| Formula | Space group | System | Functional | Remark | Result | experiment |
|---|---|---|---|---|---|---|
| GeSSe | - | nanosheet | DFT (PBE) | doubtful | CBM depth below vacuum 6.16 eV | - |
| ideal β-cristobalite silicon dioxide | - | +1.2% uniaxial deformation along [001] | PET-OMAD-S (machine-learned potential) | - | atomic volume 17.2 Å^3/atom | unstrained SiO2 (Fd-3m): volume 15.04 Å³/atom (diffraction) |
| trigonal HgSbSe₂ | P3m1 | - | DFT (PBEsol) | - | electronic density of states near the Fermi level (within about 0.2 eV) 0.628 states/eV per atom; average Fermi velocity 2.642 10⁵ m/s | - |
| Ce2YScO6 | P3m1 | at 6 GPa | DFT (PBEsol) | - | net spin moment 0.20 Bohr magnetons per atom | - |